First-principles data

| Crystal | Space group | System | Theory | Remark | Result | experiment |
|---|---|---|---|---|---|---|
| anti-litharge CuI | - | two-dimensional (2D) nanosheet, 5L | DFT-LDA | - | mh* (harmonic average over directions) 0.463 m_e | - |
| orthorhombic MgSiN₂ | - | - | HSE06@PBE | - | theoretical bandgap energy 5.51 eV | band gap 5.6 eV (X-ray emission and absorption) |
| Li₂ZnSi₃ | No. 8 | point defect As_Si (next to 6 Li, 1 Si and 3 Zn), 1/12 substitution | optB88-vdW | - | density of electronic states g(E) within roughly 0.4 eV on either side of the Fermi level 0.194 states/eV per atom | - |
| Ga₂AlNP₂ | No. 44 | - | WC | doubtful: it includes the strain energy of another functional's geometry | heat of formation -0.42 eV/atom | - |
| C16 Zr₂Ni | - | point defect Ag_Ni, 25% Ag doping | DFT (PBEsol) | - | density of electronic states g(E) within roughly 0.4 eV on either side of the Fermi level 1.248 states/eV per atom | - |
| InAlNSb | No. 160 | point defect Se_Sb, 1/7 substitution | TPSS | doubtful: it includes the strain energy of another functional's geometry | energy of substitution -1.71 eV | - |
| Na₂SiO₃ | No. 8 | point defect V_Si⁰, 36-atom simulation cell, with respect to the elemental phases | r2SCAN meta-GGA | doubtful | formation energy 12.56 eV | - |
| 3R-MoSe2 | R3m | sheet, 1 layer | HSE06@PBE | - | ionization energy 5.44 eV | - |
| beta-tin-type InSb | I-4m2 | (100) surface, 11.6 Å film | DFT-LDA | - | surface energy σ 0.57 J m⁻² | - |
| MnBi₂Te₄ | - | point defect Te_Bi⁰ in a sheet, 28-atom simulation cell, with respect to the elemental phases | PET-OMat-S+D3(BJ) (machine-learned potential) | - | formation energy 1.02 eV | - |
| RuCu(101̄0) surface | No. 166 | 6.0 Å thin film | DFT (PBE) | - | workfunction 4.72 eV | - |
| 3R-WS₂ | - | two-dimensional (2D) nanosheet, 1-layer | rSCAN | - | ionization energy 5.96 eV | WS2 (R3m): ionisation energy 5.74 eV (film, 1 layer) |